DFT results

According to r2SCAN, a Co2Fe7(10-10) slab [P-3m1] (3.4 Å thick) has an electron work function of 4.02 eV.
At the r2SCAN level, a neutral tellurium vacancy (VTe) (site 3 of 5) in Ge4SeSn2Te5 [Pm] (24-atom cell, μ_i = μ_i(pure element)) (remark: doubtful) shows an energy of formation of 1.21 eV.
At the optB88-vdW level, LiIn2BiSeS [Imm2] shows a LiIn2BiSe2–LiIn2BiS2 mixing energy (I-4m2 endmembers as reference) of 2.239 meV/atom.
According to PBEsol+D3, antimony(III) telluride [C2/m] has a V/N of 30.4 Å³ per atom. Experimentally, Sb2Te3 (R-3m) has a volume of 31.24 Å³/atom (diffraction).